First-principles data

| Formula | Space group | System | Functional | Remark | Result | experiment |
|---|---|---|---|---|---|---|
| tetragonal La2NbAsO8 | I-4m2, No. 119 | (100) biaxial strain, ε = +1% | DFT-r2SCAN | - | lattice constant c 6.795 Å; mass per unit volume 4.961 g cm⁻³; average nearest-neighbour interatomic distance 1.887 Å; shortest Nb–neighbor distance in the first coordination shell 1.847 Å; distance from Nb to its farthest first-shell neighbor 1.849 Å; strain perpendicular to the (100) plane -0.624 % | - |
| tetragonal FeNi3Al4 | P4/mmm, No. 123 | (100) biaxial strain, ε = -2.4% | DFT-r2SCAN | - | lattice constant c 11.11 Å; mass per unit volume 6.148 g cm⁻³; average nearest-neighbour interatomic distance 2.449 Å; shortest Fe–neighbor distance in the first coordination shell 2.433 Å; distance from Fe to its farthest first-shell neighbor 2.433 Å; strain perpendicular to the (100) plane 3.261 % | - |
| tetragonal Mg4ZnO5 | I4/m, No. 87 | (100) biaxial strain, ε = +0.5% | DFT-r2SCAN | - | lattice constant c 4.229 Å; mass per unit volume 4.284 g cm⁻³; average nearest-neighbour interatomic distance 2.089 Å; shortest Zn–neighbor distance in the first coordination shell 2.115 Å; distance from Zn to its farthest first-shell neighbor 2.152 Å; strain perpendicular to the (100) plane -0.326 % | - |
| tetragonal V2Sn | I4/mmm, No. 139 | (100) biaxial strain, ε = +1% | DFT-r2SCAN | - | lattice constant c 8.967 Å; mass per unit volume 7.715 g cm⁻³; average nearest-neighbour interatomic distance 2.645 Å; shortest Sn–neighbor distance in the first coordination shell 2.807 Å; distance from Sn to its farthest first-shell neighbor 2.847 Å; strain perpendicular to the (100) plane -0.962 % | - |
| tetragonal WFe3Si2 | P4/mmm, No. 123 | -0.75% [100] uniaxial strain | DFT-r2SCAN | - | lattice constant c 8.999 Å; mass per unit volume 10.25 g cm⁻³; average nearest-neighbour interatomic distance 2.380 Å; shortest Fe–neighbor distance in the first coordination shell 2.323 Å; distance from Fe to its farthest first-shell neighbor 2.720 Å; ⟨ε⊥⟩ 0.185 % | - |
| AlBN2 | P-4m2 | -3% uniaxial strain along [100] | DFT-r2SCAN | - | lattice constant c 8.276 Å; mass per unit volume 3.481 g cm⁻³; average nearest-neighbour interatomic distance 1.693 Å; shortest B–neighbor distance in the first coordination shell 1.612 Å; distance from B to its farthest first-shell neighbor 1.651 Å; ⟨ε⊥⟩ 0.432 % | - |
| tetragonal CsMg4PAs2 | P4/mmm, No. 123 | (100) biaxial strain, ε = +2% | DFT-r2SCAN | - | lattice constant c 10.94 Å; mass per unit volume 3.127 g cm⁻³; average nearest-neighbour interatomic distance 2.796 Å; shortest P–neighbor distance in the first coordination shell 2.752 Å; distance from P to its farthest first-shell neighbor 2.783 Å; strain perpendicular to the (100) plane -0.525 % | - |
| SrAg6F8 | R-3 | -3% uniaxial strain along [1-100] | DFT-PBEsol | - | lattice constant c 9.503 Å; mass per unit volume 6.465 g cm⁻³; average nearest-neighbour interatomic distance 2.253 Å; shortest F–neighbor distance in the first coordination shell 2.226 Å; distance from F to its farthest first-shell neighbor 2.823 Å; ⟨ε⊥⟩ 1.278 % | - |
| trigonal Sr3Ag2Mg2P4 | P-3m1, No. 164 | (10-10) biaxial strain, ε = +2% | DFT-r2SCAN | - | lattice constant c 15.88 Å; mass per unit volume 4.088 g cm⁻³; average nearest-neighbour interatomic distance 2.743 Å; shortest Sr–neighbor distance in the first coordination shell 3.169 Å; distance from Sr to its farthest first-shell neighbor 3.739 Å; strain perpendicular to the (10-10) plane -1.038 % | - |
| trigonal RbAgPtF6 | P312, No. 149 | - | DFT-r2SCAN | doubtful: two programs disagree under PBEsol | lattice constant c 5.544 Å | - |
| trigonal Sn3GeS2Se6 | P3m1, No. 156 | +2.4% [1-100] uniaxial strain | r²SCAN+D3(BJ) | - | lattice constant c 24.34 Å; mass per unit volume 5.379 g cm⁻³; average nearest-neighbour interatomic distance 2.628 Å; shortest Sn–neighbor distance in the first coordination shell 2.590 Å; distance from Sn to its farthest first-shell neighbor 2.715 Å; ⟨ε⊥⟩ -0.667 % | - |
| rhombohedral InGaZnO4 | R3m, No. 160 | (10-10) biaxial strain, ε = -1% | DFT-r2SCAN | - | lattice constant c 25.55 Å; mass per unit volume 6.411 g cm⁻³; average nearest-neighbour interatomic distance 1.977 Å; shortest In–neighbor distance in the first coordination shell 2.178 Å; distance from In to its farthest first-shell neighbor 2.205 Å; strain perpendicular to the (10-10) plane 1.075 % | InGaZnO4 (R-3m): density 6.1 g/cm³ (single crystal, epitaxial film, X-ray reflectivity) |
| CO2 | R-3m | at 1.5 GPa | HSE06+D3 | doubtful: two programs disagree under rVV10 | lattice constant c 5.247 Å; volume strain εV -13.48 % | - |
| rhombohedral BSF | R3m, No. 160 | - | r²SCAN+D3(BJ) | doubtful: two programs disagree under rev-vdW-DF2 | lattice constant c 14.93 Å | - |
| ilmenite MgTiO3 | - | (11-20) biaxial strain, ε = +2% | DFT-r2SCAN | - | lattice constant c 14.16 Å; mass per unit volume 3.800 g cm⁻³; average nearest-neighbour interatomic distance 1.903 Å; shortest O–neighbor distance in the first coordination shell 1.857 Å; distance from O to its farthest first-shell neighbor 2.202 Å; strain perpendicular to the (11-20) plane -1.357 % | unstrained MgTiO3 (geikielite, R-3): a = 5.054, c = 13.905 Å (powder, 298 K, after cooling from 890 C, X-ray diffraction), density 3.895 g/cm³ |
| tetragonal Rb2HgGeSe4 | I-42m, No. 121 | (100) biaxial strain, ε = -1% | DFT-r2SCAN | - | lattice constant c 6.923 Å; mass per unit volume 5.305 g cm⁻³; average nearest-neighbour interatomic distance 2.693 Å; shortest Hg–neighbor distance in the first coordination shell 2.714 Å; distance from Hg to its farthest first-shell neighbor 2.714 Å; strain perpendicular to the (100) plane 0.600 % | - |
| rhombohedral RbLi2Bi | R3m, No. 160 | - | DFT-PBEsol | doubtful | lattice constant c 19.34 Å | - |
| trigonal Cu4SSeTe2 | P3m1, No. 156 | (10-10) biaxial strain, ε = +1% | DFT-r2SCAN | - | lattice constant c 13.58 Å; mass per unit volume 5.963 g cm⁻³; average nearest-neighbour interatomic distance 2.368 Å; shortest Se–neighbor distance in the first coordination shell 2.316 Å; distance from Se to its farthest first-shell neighbor 2.392 Å; strain perpendicular to the (10-10) plane -1.488 % | - |
| rhombohedral SrCaBi2O6 | R3, No. 146 | (10-10) biaxial strain, ε = -1.5% | DFT-r2SCAN | - | lattice constant c 14.33 Å; mass per unit volume 7.108 g cm⁻³; average nearest-neighbour interatomic distance 2.173 Å; shortest Sr–neighbor distance in the first coordination shell 2.476 Å; distance from Sr to its farthest first-shell neighbor 2.784 Å; strain perpendicular to the (10-10) plane 1.303 % | - |
| rhombohedral Bi2Te3 | - | +3% [11-20] uniaxial strain | r²SCAN+D3(BJ) | - | lattice constant c 30.96 Å; mass per unit volume 7.542 g cm⁻³; average nearest-neighbour interatomic distance 3.096 Å; shortest Bi–neighbor distance in the first coordination shell 3.056 Å; distance from Bi to its farthest first-shell neighbor 3.269 Å; ⟨ε⊥⟩ -1.035 % | unstrained Bi2Te3 (R-3m): a = 4.394, c = 30.547 Å (powder XRD); unstrained Bi2Te3 (tellurobismuthite, R-3m): density 7.642 g/cm³ |
| CH2N4 | P1 | - | rVV10 | - | lattice constant c 4.935 Å; mass per unit volume 1.621 g cm⁻³; average nearest-neighbour interatomic distance 1.175 Å; shortest N–neighbor distance in the first coordination shell 1.061 Å; distance from N to its farthest first-shell neighbor 1.370 Å | a = 3.725, b = 4.773, c = 4.936 Å (293 K, X-ray diffraction, on the paper's own axes) |
| rhombohedral Sn2Pb3Se2Te3 | R3m, No. 160 | -0.8% [1-100] uniaxial strain | DFT-r2SCAN | - | lattice constant c 54.95 Å; mass per unit volume 7.370 g cm⁻³; average nearest-neighbour interatomic distance 3.113 Å; shortest Se–neighbor distance in the first coordination shell 3.011 Å; distance from Se to its farthest first-shell neighbor 3.119 Å | - |
| AgBC4P3N | R3m | - | DFT-r2SCAN | doubtful: two programs disagree under PBEsol | lattice constant c 10.27 Å | - |
| scheelite-type HfGeO4 | - | -1.2% [100] uniaxial strain | DFT-r2SCAN | - | lattice constant c 10.56 Å; mass per unit volume 8.481 g cm⁻³; average nearest-neighbour interatomic distance 1.826 Å; shortest Ge–neighbor distance in the first coordination shell 1.766 Å; distance from Ge to its farthest first-shell neighbor 1.769 Å; ⟨ε⊥⟩ 0.379 % | unstrained HfGeO4 (I41/a): a = 4.862, c = 10.497 Å (diffraction) |